Calculated properties

Compound & Space group & Case & Functional & Remark & Result & measured \\
\hline
RuAsTe & P2$_{1}$/c & - & r2SCAN & without LO-TO splitting & highest phonon wavenumber at q = 0 (without LO–TO splitting) 294 cm⁻¹ & - \\
CuAu-ordered copper aluminum diselenide & - & +0.8% uniaxial strain along [110] & HSE06+D3 & - & average volume per atom 21.6 Å³ per atom & unstrained CuAlSe2 (I-42d): volume 21.54 Å³/atom (diffraction) \\
NaIBr$_{2}$ & C2/m & - & PBEsol & doubtful & total (electronic + ionic) dielectric constant 7.8 & - \\
InAlGa2As4 & Amm2 & - & HSE06 & - & ΔH$_{mix}$ relative to InAl$_{3}$As$_{4}$ (Amm2) and InGa$_{3}$As$_{4}$ (Amm2) 2.568 meV per atom & - \\